DFT results

optB86b-vdW run on Heusler TiCo₂Al (Fm-3m) finished: density of states N(E) averaged over approximately E_F ± 0.4 eV = 0.598 states/eV per atom, DOS spin polarization near E_F = 36.82 %, maximum local spin moment = 0.557 μ_B [observed: ordered moment = 0.35 μB (for Co)]
PBEsol run on WMo₂Se₆, two-dimensional (2D) nanosheet finished: CBM depth below vacuum = 3.71 eV
HSE03 run on Ta₂WN₃ (P3), V_Ta⁰ defect (6-fold site), supercell size: 36 atoms finished: density of states N(E) averaged over approximately E_F ± 0.4 eV = 0.167 states/eV per atom
LDA run on Ti6C2N (P42/mnm), (100) surface, 7.4 Å film (remark: doubtful: it includes the strain energy of another functional's geometry) finished: E_surf = 3.19 J/m2
HSEsol run on Hf₂InTe₄ (P2/m), Ti_Hf defect (site 1 of 2), site fraction 1/8 finished: density of states N(E) averaged over approximately E_F ± 0.4 eV = 0.370 states/eV per atom
HSE06 run on YScSb₂ (Pmmn) finished: calculated energy gap = 0.00 eV
PBEsol run on Ta₆SnPb (F4₁32) finished: atomic volume = 18.5 Å^3/atom
r2SCAN run on SrNiSi₂ (R3m) finished: formation energy from the elements = -0.51 eV atom⁻¹
PBEsol run on Nb₃WMo₂Co₇ (R3m), Ag_Mo defect (8-fold site), site fraction 1/8 finished: unit-cell parameter a = 4.746 Å, cell parameter along the c axis = 25.51 Å, mean dopant–neighbour distance over the 8 closest atoms = 2.659 Å, volume change per atom = 0.268 %
HSE06 run on Ga₇P₂As₅ (I-4m2) finished: calculated width of the largest electronic gap close to E_F = 1.720 eV, calculated highest occupied to lowest unoccupied eigenvalue gap = 1.720 eV
r2SCAN run on Pd₆Zn₂B (Fm-3m) finished: density of states N(E) averaged over approximately E_F ± 0.2 eV = 0.379 states/eV per atom
HSE06 run on BaCO3 (Imm2) finished: calculated width of the largest electronic gap close to E_F = 6.029 eV, calculated highest occupied to lowest unoccupied eigenvalue gap = 6.029 eV
r2SCAN run on Ba₃NbSn₂O₉ (P-3m1) (remark: doubtful: the cell and its end members may not have kept one structure) finished: mixing enthalpy with respect to Pm-3m BaSnO₃ and Pm-3m BaNbO₃ = 45.19 meV/atom
LDA run on α-lead dioxide (Pbcn), Ga_Pb defect, site fraction 1/8 finished: calculated highest occupied to lowest unoccupied eigenvalue gap = 0.000 eV
vdW-DF3-opt1 run on BaSe3 (Cmcm), (001) surface, 11.7 Å film finished: valence band maximum below the vacuum level = 4.68 eV
HSE06 run on SrRh₂SiGe (I4mm), V_Si⁰ defect, vs. pure elements, 25 atoms/cell (remark: doubtful: it includes the strain energy of another functional's geometry) finished: E_f = 3.24 eV
r2SCAN run on Cs₂RuF₂IBr₃ (Fmm2) (remark: doubtful) finished: harmonic average of the effective mass of holes over crystal directions = 2.396 m0
HSE06 run on Sc₄SnBiN₂ (P-6m2), P_N defect, site fraction 1/8 finished: density of states N(E) averaged over approximately E_F ± 0.4 eV = 0.359 states/eV per atom
PET-OMat-S (machine-learned potential) run on MnFe5PtPd (Amm2), Ni substituting for Pt, 1 in 4 finished: substitutional energy = 0.47 eV
rVV10 run on ZrPtGe(0 1 0) slab (Pnma), 7.9 Å slab finished: density of states N(E) averaged over approximately E_F ± 0.2 eV = 0.703 states/eV per atom
r2SCAN+rVV10 run on YCuMnTe₃ (Cmcm), Fe_Mn defect, site fraction 1/6 finished: density of states N(E) averaged over approximately E_F ± 0.4 eV = 0.122 states/eV per atom, DOS spin polarization near E_F = -29.84 %, total magnetization of the cell = 28.97 μ_B, maximum local spin moment = 4.398 μ_B
MGGAC run on Ga2Al3 (R-3m), (10-11) surface, 10.0 Å film finished: WF = 4.38 eV
HSE06 run on wurtzite indium phosphide finished: calculated width of the largest electronic gap close to E_F = 1.442 eV, calculated highest occupied to lowest unoccupied eigenvalue gap = 1.442 eV [observed: InP (P63mc): band gap = 1.42 eV (nanostructure, 300 K, photoluminescence)]
r2SCAN run on tetragonal germanium disulfide (I-42d) finished: formation energy from the elements = -0.41 eV atom⁻¹ [observed: GeS2 (phase not stated): formation enthalpy = -125.4 kJ/mol (298 K)]